DFT results

Within hybrid DFT (HSE06), CdGaON (Pca21) is found to have a computed smallest direct gap of 1.67 eV, a computed band gap with SOC of 1.66 eV, a density of 6.56 g cm⁻³ and an E_compound − E_competing phases of 114 meV/atom.
Within hybrid DFT (HSE06), tetragonal Ag6GeO4(SeO4) (I41/amd) is found to have a computed smallest direct gap of 0.72 eV and a computed band gap with SOC of 0.72 eV.
Within hybrid DFT (HSE06), monoclinic RaGe7N10 (Pc) is found to have a computed smallest direct gap of 3.82 eV.
Within hybrid DFT (HSE06), SrBeS2 (I-42d) is found to have a computed smallest direct gap of 3.64 eV, a computed band gap with SOC of 3.64 eV, a density of 3.31 g cm⁻³ and an E_compound − E_competing phases of 167 meV/atom.
Within hybrid DFT (HSE06), cubic Y2ZnO4 (Fd-3m) is found to have a computed smallest direct gap of 4.25 eV and a computed band gap with SOC of 4.24 eV.
orthorhombic BaAl4O7 (Pnma) was studied in hybrid DFT (HSE06), where its computed smallest direct gap equals 6.13 eV.
Within hybrid DFT (HSE06), stannite-type CuZn2InSe4 is found to have a computed smallest direct gap of 1.47 eV.
orthorhombic Ca3AlSb3 (Pnma) was studied in hybrid DFT (HSE06), where its computed smallest direct gap equals 0.76 eV and its computed band gap with SOC equals 0.56 eV. When it is measured, the band gap is 0.65 eV.
Within hybrid DFT (HSE06), CaZrGeO5 (P-1) is found to have a computed smallest direct gap of 5.69 eV, a computed band gap with SOC of 5.69 eV, a density of 4.42 g cm⁻³ and an E_compound − E_competing phases of 5 meV/atom.
tetragonal CsAgO (I4/mmm) was studied in hybrid DFT (HSE06), where its computed smallest direct gap equals 2.76 eV.
Within hybrid DFT (HSE06), trigonal Th2AsON (P3m1) is found to have a computed smallest direct gap of 1.69 eV, a density of 9.58 g cm⁻³ and an E_compound − E_competing phases of -14 meV/atom.
monoclinic Cu2CdGeTe2Se2 (C2) was studied in hybrid DFT (HSE06), where its computed smallest direct gap equals 0.77 eV.
Within hybrid DFT (HSE06), monoclinic Rb2ZrTe3 (P21/c) is found to have a computed smallest direct gap of 0.86 eV and a computed band gap with SOC of 0.76 eV.
tetragonal Sr12Al14O33 (I-4) was studied in hybrid DFT (HSE06), where its computed smallest direct gap equals 2.84 eV.
Within hybrid DFT (HSE06), tetragonal InTe (I4/mcm) is found to have a computed smallest direct gap of 0.20 eV and a computed band gap with SOC of 0.15 eV. When it is measured, the band gap is 0.4 eV (tetragonal TlSe-type, 77 K, scanning tunnelling spectroscopy).
rhombohedral CdAl2O4 (R-3) was studied in hybrid DFT (HSE06), where its computed smallest direct gap equals 4.54 eV.
tetragonal ordered MgSe0.5S0.5 (P-4m2) was studied in hybrid DFT (HSE06), where its computed smallest direct gap equals 3.83 eV.
Within hybrid DFT (HSE06), monoclinic TlAuCl4 (C2/c) is found to have a computed smallest direct gap of 2.46 eV and a computed band gap with SOC of 2.50 eV.
monoclinic ordered Bi2Se0.5S2.5 (C2/m) was studied in hybrid DFT (HSE06), where its computed smallest direct gap equals 1.05 eV and its computed band gap with SOC equals 0.44 eV.
monoclinic AlNbO4 was studied in hybrid DFT (HSE06), where its computed smallest direct gap equals 5.37 eV.
tetragonal Cu2GaBSe4 (I-4) was studied in hybrid DFT (HSE06), where its computed smallest direct gap equals 2.16 eV and its computed band gap with SOC equals 2.09 eV.
trigonal ThCu2P2 (P-3m1) was studied in hybrid DFT (HSE06), where its computed smallest direct gap equals 0.98 eV and its computed band gap with SOC equals 0.35 eV.
Within DFT (r2SCAN), tetragonal Cu3VS4 (I-42m) is found to have a computed smallest direct gap of 0.40 eV.
orthorhombic BaGe2O5 (Cmce) was studied in hybrid DFT (HSE06), where its computed smallest direct gap equals 3.91 eV and its computed band gap with SOC equals 3.91 eV.